DFT results

LN-type zinc metatitanate by GGA-PBEsol => static dielectric constant κ 37.3; vs experiment: ZnTiO3 (R-3): static permittivity = 19 (ceramic, at 10 GHz)
Cd$_2$SnSiP$_4$ [I$\bar{4}$], -1.2% (110) biaxial strain by GGA-PBEsol (remark: doubtful) => static dielectric constant κ 14.3
orthorhombic LaInO3 [Pnma] by GGA-PBEsol => static dielectric constant κ 26.3; vs experiment: static permittivity = 23.7 (orthorhombic perovskite, single crystal)
Sr2ZrTiO6 [C2/m], -1.6% biaxial strain in the (001) plane by r2SCAN+D3(BJ)-ATM => static dielectric constant κ 53.4
La$_4$O$_4$TeS [Cmmm] by r²SCAN => static dielectric constant κ 39.3
In2SeBr4 [I4/mmm] by DFT-LDA (remark: doubtful) => static dielectric constant κ 20.3
CsLiS [P4/nmm] by GGA-PBEsol => static dielectric constant κ 9.3
YAlF6 [Fm-3m], -3% biaxial strain in the (001) plane by GGA-PBEsol => static dielectric constant κ 5.6